K5Tl3O (Cmcm): theory against experiment

### Volume
| source | value | notes |
|---|---|---|
| r2SCAN | 33.63 Å³/atom | calculated |
| expt. | 33.10 Å³/atom | 273 K, diffraction |